Formula & Space group & Method & Volume [A^3/atom] & expt. \\
\hline
EuNiGe & P2$_1$/c, no. 14 & DFT (r2SCAN) & 20.3 & - \\
Na$_3$Gd(PO$_4$)$_2$ & P$\bar{1}$, no. 2 & DFT (r2SCAN) & 12.1 & - \\
WSb2O6 & P21 & DFT (r2SCAN) & 14.3 & WSb2O6 (P-1): volume 14.04 Å³/atom (295 K, diffraction) \\
La$_3$Cu$_2$Si$_4$ & C2/m, no. 12 & DFT (r2SCAN) & 20.9 & - \\